Task: estimate the hybrid DFT (HSE06) result for orthorhombic In2Te2Se in Imm2, #44.
Answer: theoretical direct gap E_g^dir 1.54 eV

Q: What does hybrid DFT (HSE06) give for cubic CsK2LaCl6 in Fm-3m, #225?
A: The theoretical direct gap E_g^dir is 5.51 eV.

Task: estimate the hybrid DFT (HSE06) result for half-Heusler TiPdSn.
Answer: theoretical direct gap E_g^dir 1.65 eV

Task: estimate the r2SCAN+U+rVV10 result for orthorhombic CoMn2O4 in Imma, #74.
Answer: theoretical direct gap E_g^dir 0.54 eV

Task: estimate the hybrid DFT (HSE06) result for IrVO4 in Pnc2.
Answer: theoretical direct gap E_g^dir 0.87 eV

Q: What does DFT (r2SCAN) give for orthorhombic MnGeF8 in Imm2, #44?
A: The theoretical direct gap E_g^dir is 2.33 eV.

Q: What does hybrid DFT (HSE06) give for monoclinic RbAuS in P21/m, #11?
A: The theoretical direct gap E_g^dir is 3.11 eV.

Q: What does DFT (r2SCAN) give for K2Nb2WO9 in P21/m?
A: The theoretical direct gap E_g^dir is 2.61 eV.

Task: estimate the hybrid DFT (HSE06) result for LuBi(BO3)2 in C2/m.
Answer: theoretical direct gap E_g^dir 5.14 eV

Q: What does r2SCAN+rVV10 give for AuNO3 in I-42m?
A: The theoretical direct gap E_g^dir is 1.89 eV.

Task: estimate the hybrid DFT (HSE06) result for delafossite CuScO2 in R-3m, #166.
Answer: theoretical direct gap E_g^dir 3.65 eV
Experimentally, CuScO2 (R-3m) has an optical gap of 3.88 eV (3-layer polytype, powder, UV-vis absorption spectra).

Q: What does hybrid DFT (HSE06) give for orthorhombic CsCaI3 in Pnma, #62?
A: The theoretical direct gap E_g^dir is 5.15 eV.

Q: What does HSEsol give for orthorhombic BaCdSiS4 in I222, #23?
A: The theoretical direct gap E_g^dir is 3.86 eV, the calculated density is 3.75 g/cm³ and the energy relative to the most stable decomposition products is 41 meV atom⁻¹.

Q: What does hybrid DFT (HSE06) give for trigonal Li2Mg4GeAs2 in P-3m1, #164?
A: The theoretical direct gap E_g^dir is 1.67 eV.

Q: What does r2SCANh give for Li4O(SO4) in C2?
A: The theoretical direct gap E_g^dir is 5.90 eV, the calculated density is 2.21 g/cm³ and the energy relative to the most stable decomposition products is 88 meV atom⁻¹.

Q: What does PBE0 give for TaBO4 in I41/amd?
A: The theoretical direct gap E_g^dir is 6.09 eV, the calculated density is 8.05 g/cm³ and the energy relative to the most stable decomposition products is -63 meV atom⁻¹.
In the lab, it shows a density of 7.86 g/cm³ (behierite).